Simulation summary

DFT (PBEsol) run on zinc-blende BP, external pressure of 8 GPa (remark: without LO-TO splitting) finished: maximum zone-center phonon frequency (no LO-TO splitting) = 846 1/cm [lab value: BP (zinc blende, F-43m) at ambient pressure: highest zone-centre phonon = 794 cm⁻¹ (300 K, Raman scattering)]
DFT (PBEsol) run on fluorite-type LuH2 (Fm-3m) finished: density ρ = 9.613 g/cm³, average nearest-neighbor distance = 2.149 angstrom, unit-cell parameter a = 4.964 angstrom, average nearest-neighbor distance at the 8-coordinate Lu site = 2.149 angstrom [lab value: density = 9.22 g/cm³ (fluorite), a = 5.033 Å (fluorite type)]